Computed values

When NpOSe (space group P4/nmm, no. 129) is calculated with PBEsol, the volume is 17 Å³/atom. When it is measured, the volume is 17.31 Å³/atom (100 K, diffraction).
We ran HISS on the (100) surface plane of ZrTiSn (space group I4/mmm, no. 139) (film 7.9 angstroms in thickness) (remark: doubtful) and found that its largest spin moment on one atom is 1.650 μB.
We ran HSE06 on the (110) surface plane of Nb₃Au₂ (space group I4/mmm, no. 139) (film 4.8 angstroms in thickness) and found that its work function is 4.4 eV.
When substitutional P on the Se site (next to 2 Ge, 3 Li and 1 Zr) in Li₂GeZrSe₄ (space group P2/m, no. 10) (12.5% P doping) is calculated with PBEsol, the density of states within about 0.4 eV of the Fermi level is 0.229 states/eV per atom.
When substitutional Si on the Ga site (site 3 of 6) in Ga₃N₂As (space group P3m1, no. 156) (on 1 of 18 sublattice sites) is calculated with r²SCAN+D3(BJ), the density of states within about 0.4 eV of the Fermi level is 0.138 states/eV per atom.
When Pb₄Sn₂Se₅Te (space group P3m1, no. 156) is calculated with HSE06, the calculated widest gap near the Fermi level is 0.549 eV and the calculated gap between filled and empty levels is 0.549 eV.
We ran r2SCAN on the (100) surface plane of GdRuSi (space group P4/nmm, no. 129) (film 4.2 angstroms in thickness) (remark: doubtful: it includes the strain energy of another functional's geometry) and found that its surface energy is 1.7 J/m2.
When substitutional C on the Ge site (next to 2 Ge and 2 Sn) in Sn₅Ge₅Si₂ (space group Pm, no. 6) (on 1 of 10 sublattice sites) is calculated with r2SCAN, the substitution energy is 3.3 eV.
When the (110) surface plane of Sr₂MgAg (space group P4/mmm, no. 123) (film 8.3 angstroms in thickness) is calculated with HSE03+SOC, the work function is 2.6 eV.
We ran PBEsol on TiNb₂Ru₃ (space group P3̄m1, no. 164) (remark: without LO-TO splitting) and found that its top optical phonon is 217 cm-1.
When a neutral Zn vacancy (site 1 of 4) in Mg3Zn4S2Se5 (space group R3m) (42-atom cell, from the pure elements) is calculated with PBEsol (remark: doubtful), the defect formation energy is 3.5 eV.
We ran r²SCAN+SOC on a neutral N vacancy (next to 3 Hf and 3 Zr) in HfZr₂TaN₄ (space group P3m1, no. 156) (calculated in a cell of 32 atoms) and found that its density of states within about 0.4 eV of the Fermi level is 0.319 states/eV per atom.
When Ba₆Bi₃O₂ (space group I4/mmm, no. 139) is calculated with BEEF-vdW, the density of states within about 0.4 eV of the Fermi level is 0.684 states/eV per atom.
We ran LDA on the (101̄1) surface plane of 2H-elemental silicon (H-terminated 13.2 Å slab) and found that its electron affinity is 4.0 eV.
When Pt₂Ge (space group P31m, no. 157) is calculated with r2SCAN, the density of states within about 0.4 eV of the Fermi level is 0.196 states/eV per atom.
We ran vdW-DF on substitutional Hf on the La site in BaLa₂O₄ (space group Fd3̄m, no. 227) (on 1 of 8 sublattice sites) (remark: doubtful) and found that its net spin moment of the cell is 0.001 μB and its largest spin moment on one atom is 0.000 μB.
When the (101) surface plane of MoRh₃Zn₂ (space group P4/mmm, no. 123) (film 5.4 angstroms in thickness) is calculated with r2SCAN, the work function is 4.2 eV.
We ran MACE-MPA-0 (machine-learned potential) on Ba2La2Si3Ge (space group Cm) and found that its volume is 29 Å³/atom.
We ran r2SCAN on the (100) surface of Sc5Al3 (space group I4/mmm) (8.7 Å film) and found that its surface energy is 1.3 J/m2.
We ran r2SCAN on the (101̄1) surface plane of Pt₂CuIn₄ (space group R3̄m, no. 166) (film 3.7 angstroms in thickness) and found that its work function is 4.0 eV.
We ran PBEsol+D3 on Mg₄HgSeTe₄ (space group I4̄, no. 82) and found that its energy of formation is -0.7 eV/atom.
When a neutral Hf-on-V antisite in HfVS4 (space group P-3m1) (36-atom cell) is calculated with r²SCAN+D3(BJ) (remark: doubtful: the cells may differ in a second way, such as a distortion that only some of them made, so their differences needn't come from the stated change), the density of states within about 0.4 eV of the Fermi level is 0.322 states/eV per atom, the net spin moment of the cell is 5.019 μB and the largest spin moment on one atom is 1.400 μB.
When a neutral H interstitial in RbScS2O8 (space group P-3) (36-atom cell, from the pure elements) is calculated with r2SCAN, the defect formation energy is 2.3 eV.
We ran LDA on the (010) surface plane of In₄GaTe₃Se₂ (space group R3m, no. 160) (film 4.2 angstroms in thickness) and found that its work function is 4.9 eV.
When substitutional Lu on the Sc site (site 3 of 4) in Sc₅Ga₃ (space group C2/m, no. 12) (on 1 of 20 sublattice sites) is calculated with r2SCAN, the density of states within about 0.4 eV of the Fermi level is 0.791 states/eV per atom.
We ran LAK on a neutral Sn vacancy (site 2 of 2) in Pb₃Sn₂S₄Se (space group Imm2, no. 44) (relative to the pure elements, supercell of 30 atoms) (remark: doubtful: it includes the strain energy of another functional's geometry) and found that its defect formation energy is 0.5 eV.
When YFeRuAsP (space group C2, no. 5) is calculated with mBEEF, the density of states within about 0.4 eV of the Fermi level is 0.378 states/eV per atom.
We ran r2SCAN on a neutral P self-interstitial in BaYPt₂P₂ (space group P3̄m1, no. 164) (relative to the pure elements, supercell of 24 atoms) and found that its defect formation energy is 1.9 eV.
We ran HSE06+D3 on a two-dimensional crystal of InSiTe₃ (space group C2/m, no. 12) (1 ML) and found that its ionization energy is 5.7 eV.
When ScAlInGaO₆ (space group R3, no. 146) is calculated with PBEsol, the calculated band gap is 3.1 eV.
We ran r²SCAN+rVV10 on CoPt₂Al₄ (space group R3̄m, no. 166) and found that its density of states within about 0.4 eV of the Fermi level is 0.205 states/eV per atom.
When substitutional Se on the Te site (site 1 of 3) in Cd₆STe₅ (space group C222, no. 21) (on 1 of 20 sublattice sites) is calculated with PET-OMat-S (machine-learned potential), the substitution energy is -0.3 eV.